Calculated properties

With r2SCAN, we obtain for CuFe2MnN (P4/mmm) a density of 7.203 g/cm³, a mean distance to the nearest neighbour of 2.059 Å, a lattice constant a of 3.765 Å, a lattice constant c of 3.971 Å and a mean distance from the Fe site to its 2 nearest neighbours of 1.883 Å.
Calculations on AlGeO8Sc3 (Cm) with r2SCAN yield a density of 4.103 g/cm³, a mean distance to the nearest neighbour of 1.929 Å, a lattice constant b of 3.019 Å, a lattice constant c of 9.888 Å, a β of the conventional cell of 123.3 ° and a mean distance from Al to its 4 nearest neighbours of 1.926 Å.
With r2SCAN, we obtain for cubic magnesium peroxide (-1% (001) biaxial strain) a density of 3.374 g/cm³, a mean distance to the nearest neighbour of 1.681 Å, a shortest distance from Mg to its first shell of neighbours of 2.055 Å, a longest distance from Mg to its first shell of neighbours of 2.077 Å and a strain normal to the (001) plane of 0.610 %. Experimentally, unstrained MgO2 (Pa-3) has a density of 3.3 g/cm³.
Calculations on Sr2SSe (R-3m) with r2SCAN yield a density of 4.064 g/cm³, a mean distance to the nearest neighbour of 3.064 Å, a lattice constant a of 4.355 Å, a lattice constant c of 21.36 Å and a shortest distance from Sr to another atom of 3.047 Å.
With r2SCAN, we obtain for BaNi4Pt4Sr3 (Pmm2) a density of 10.53 g/cm³, a mean distance to the nearest neighbour of 2.794 Å, a lattice constant a of 5.342 Å, a lattice constant b of 5.556 Å, a lattice constant c of 7.522 Å and a mean distance from Sr to its 16 nearest neighbours of 3.198 Å.
With HSE06, we obtain for Ba2BiCs2Sb (P-4m2) a density of 4.478 g/cm³, a mean distance to the nearest neighbour of 3.736 Å, a lattice constant a of 6.112 Å, a lattice constant c of 17.30 Å and a mean distance from the Cs site to its 4 nearest neighbours of 3.744 Å.
Calculations on C15 NbCr2 (Fd-3m) (-1.2% uniaxial strain along [110]) with r2SCAN yield a density of 7.938 g/cm³, a mean distance to the nearest neighbour of 2.569 Å, a shortest distance from Cr to its first shell of neighbours of 2.415 Å, a longest distance from Cr to its first shell of neighbours of 2.452 Å and a mean transverse strain of 0.451 %. Measurements on unstrained NbCr2 (C15, Fd-3m) find a density of 7.7 g/cm³ (298 K).
Calculations on HfMo2Se5Te (Cm) with r2SCAN+rVV10 yield a density of 7.061 g/cm³, a mean distance to the nearest neighbour of 2.579 Å, a lattice constant a of 14.76 Å, a lattice constant b of 3.455 Å, a lattice constant c of 8.787 Å and a β of the conventional cell of 110.4 °.
With r2SCAN, we obtain for Cd2MgZn3O6 (P1) a density of 5.715 g/cm³, a mean distance to the nearest neighbour of 2.002 Å, a lattice constant a of 5.705 Å, a lattice constant b of 5.758 Å, a lattice constant c of 5.807 Å and a mean distance from the O site to its 4 nearest neighbours of 2.048 Å.
Calculations on Cu2Ga2SSe3 (C2) with r2SCAN yield a density of 5.299 g/cm³, a mean distance to the nearest neighbour of 2.337 Å, a lattice constant a of 12.24 Å, a lattice constant b of 5.546 Å, a lattice constant c of 5.528 Å and a β of the conventional cell of 116.5 °.
Calculations on sodium hexafluorotantalate (NaTaF6) (Fm-3m) with HSE06 yield a density of 3.547 g/cm³, a mean distance to the nearest neighbour of 1.955 Å and a lattice constant a of 8.413 Å. Experimentally, NaTaF6 (Fm-3m) has a = 8.28 Å (powder X-ray diffraction).
With r2SCAN+D3(BJ), we obtain for HfO6Ti (Pm) a density of 6.235 g/cm³, a mean distance to the nearest neighbour of 1.773 Å, a lattice constant a of 3.971 Å, a lattice constant b of 3.085 Å, a lattice constant c of 7.063 Å and a β of the conventional cell of 97.23 °.
With r2SCAN, we obtain for Cs6OS2 (P-3m1) a density of 4.410 g/cm³, a mean distance to the nearest neighbour of 2.990 Å, a lattice constant a of 7.983 Å, a lattice constant c of 5.987 Å and a mean distance from the S site to its 12 nearest neighbours of 3.845 Å.
With HSE06+D3, we obtain for Bi2S2Se (R-3m) a density of 6.805 g/cm³, a mean distance to the nearest neighbour of 2.787 Å, a lattice constant a of 4.054 Å, a lattice constant c of 28.86 Å and a mean distance from the Bi site to its 6 nearest neighbours of 2.889 Å.
With rev-vdW-DF2, we obtain for bismuth sulfochloride (BiSCl) (P6_3mc) a density of 5.463 g/cm³, a mean distance to the nearest neighbour of 2.800 Å, a lattice constant a of 4.031 Å, a lattice constant c of 11.94 Å and a mean distance from the S site to its 3 nearest neighbours of 2.734 Å. When BiSCl (Pnma) is measured, the density is 6.04 g/cm³ (298 K, X-ray).
With r2SCAN, we obtain for iridium (Ir) (I4/mmm) a density of 21.77 g/cm³, a mean distance to the nearest neighbour of 2.647 Å, a lattice constant a of 3.329 Å, a lattice constant c of 2.647 Å and a mean distance from the Ir site to its 10 nearest neighbours of 2.690 Å. Measurements on Ir (Fm-3m) find a density of 22.6 g/cm³ (300 K).
Calculations on Au3Si (Pm-3m) with r2SCAN yield a density of 15.02 g/cm³, a mean distance to the nearest neighbour of 2.892 Å, a lattice constant a of 4.090 Å and a mean distance from the Au site to its 12 nearest neighbours of 2.892 Å.
Calculations on AuO2Y (R-3m) with r2SCAN yield a density of 7.999 g/cm³, a mean distance to the nearest neighbour of 2.085 Å, a lattice constant a of 3.556 Å, a lattice constant c of 18.08 Å and a mean distance from the Au site to its 2 nearest neighbours of 2.020 Å.
Calculations on HfFe5 (F-43m) (+2.4% uniaxial strain along [110]) with r2SCAN yield a density of 9.396 g/cm³, a mean distance to the nearest neighbour of 2.542 Å, a shortest distance from Fe to its first shell of neighbours of 2.406 Å, a longest distance from Fe to its first shell of neighbours of 2.996 Å and a mean transverse strain of -0.591 %.
With r2SCAN, we obtain for CdMg4SSe4 (I-4m2) a density of 3.559 g/cm³, a mean distance to the nearest neighbour of 2.550 Å, a lattice constant a of 4.200 Å, a lattice constant c of 29.50 Å and a mean distance from the Mg site to its 4 nearest neighbours of 2.548 Å.
Calculations on Al6CoCu2Ir2Ni (I4mm) with r2SCAN yield a density of 8.669 g/cm³, a mean distance to the nearest neighbour of 2.518 Å, a lattice constant a of 4.135 Å, a lattice constant c of 17.72 Å, a mean distance from Co to its 8 nearest neighbours of 2.482 Å and a mean distance from Ni to its 8 nearest neighbours of 2.482 Å.
With r2SCAN, we obtain for Li2HgSiSe2Te2 (Fmm2) a density of 4.988 g/cm³, a mean distance to the nearest neighbour of 2.465 Å, a lattice constant a of 8.404 Å, a lattice constant b of 8.679 Å, a lattice constant c of 11.97 Å and a mean distance from the Li site to its 4 nearest neighbours of 2.634 Å.
With HSE06, we obtain for LiAgSe (Cmme) a density of 4.841 g/cm³, a mean distance to the nearest neighbour of 2.531 Å, a lattice constant a of 6.228 Å, a lattice constant b of 6.792 Å, a lattice constant c of 6.285 Å and a mean distance from the Se site to its 6 nearest neighbours of 2.561 Å.
Calculations on Hg7S3SeTe3 (R3m) with r2SCAN yield a density of 7.648 g/cm³, a mean distance to the nearest neighbour of 2.659 Å, a lattice constant a of 4.412 Å, a lattice constant c of 75.83 Å and a mean distance from the Hg site to its 4 nearest neighbours of 2.709 Å.